LuMn2O5 (Pbam): calculated and measured properties

Density: calculated: r2SCAN meta-GGA 7.17 g/cm³; r2SCAN+U 7.1 g/cm³ | lab: 7.05 g/cm³ (X-ray)
Curie-Weiss temperature: calculated: r2SCAN+U 21 K | lab: -415 K (single crystal, Curie-Weiss fit above 55 K, magnetic susceptibility)
Volume: calculated: r2SCAN+U 10.66 Å³/atom; r2SCAN meta-GGA 10.57 Å³/atom | lab: 10.65 Å³/atom (diffraction)